First-principles data

formula	space group	system	method	remark	result	experimental value
MgSb4O8	P-1, no. 2	-	HSE06	-	calculated direct gap Eg,dir 3.023 eV	-
SnGeBi2Te5	R3m, no. 160	+1.6% uniaxial strain along [1-100]	HSE06	-	calculated direct gap Eg,dir 0.422 eV	-
VTi2SiC4	P3m1, no. 156	-	GGA-PBEsol	-	V/N 12 Å^3/atom	-
SrRhSi6	P4/mmm	-	r²SCAN	-	phonon contribution to the basal-plane electrical resistivity at 300 K 10.99 micro-ohm cm; ρph(300 K) along c 106.5 micro-ohm cm; dimensionless electron–phonon coupling λel-ph 0.294; conduction-electron mean free path at 300 K 16.70 nm	-
Cs3Bi2Br9 perovskite	-	+3% biaxial strain in the (0001) plane	HSE06	-	cell length a 8.394 Å; unit-cell parameter c 9.814 Å; theoretical density 4.258 g cm⁻³; average nearest-neighbor distance 3.070 Å; distance from bromine to the closest atom in its first coordination shell 2.729 Å; longest center-to-vertex distance in the Br coordination polyhedron 3.022 Å	unstrained Cs3Bi2Br9 (P-3m1): density 4.65 g/cm³; unstrained Cs3Bi2Br9 (layered vacancy-ordered perovskite, P-3m1): a = 7.967, c = 9.842 Å (300 K, powder XRD)
CaIn2PbCl6	R3, no. 146	-	GGA-PBEsol	-	Debye temperature (elastic) 134.2 K	-
MgTaNi2	P4/mmm, no. 123	-	LDA	doubtful: it includes the strain energy of another functional's geometry	formation energy -0.2 eV atom⁻¹	-
trigonal LiNbO3	-	-1.2% uniaxial strain along [0001]	GGA-PBEsol	-	V/N 10 Å^3/atom	unstrained LiNbO3 (R3c): volume 10.63 Å³/atom (293 K, diffraction)
TaMoPd10	C2/m, no. 12	-	mBEEF	doubtful: it includes the strain energy of another functional's geometry	formation energy -0.3 eV atom⁻¹	-
Pb3SnSe3Te	R3m, no. 160	-1% biaxial strain in the (0001) plane	PET-OMat-S (machine-learned potential)	-	energy difference ΔE with respect to the unstrained lattice 1.008 meV per atom; mean in-plane stress σ∥ (positive = tensile) -0.529 GPa	-
CaScRh2	P4/mmm, no. 123	-	OFR2	doubtful	DOS within ~0.2 eV of EF 0.406 states/eV per atom; Fermi-surface average of vF 6.295 10⁵ m/s	-
HgGaCl4	P-1, no. 2	-	vdW-DF3-opt1	-	formation energy -1.1 eV atom⁻¹	-
cristobalite-type BAsO4	-	-2.4% biaxial strain in the (110) plane	evGW0@r2SCAN	-	calculated electronic band gap 8.4 eV	-
CsLaSe2	P-3m1	-	GGA-PBEsol	-	formation energy -1.7 eV atom⁻¹	-
RbWF6	R-3, no. 148	on the lattice of RbCrF6	TASK	doubtful: the cells may be in different spin or electronic states, so their differences needn't come from the stated change	DOS within ~0.2 eV of EF 1.399 states/eV per atom	-
CdAs2	I4122, no. 98	-	GLLB-SC	-	calculated electronic band gap 0.6 eV	band gap 1.0 eV (298 K)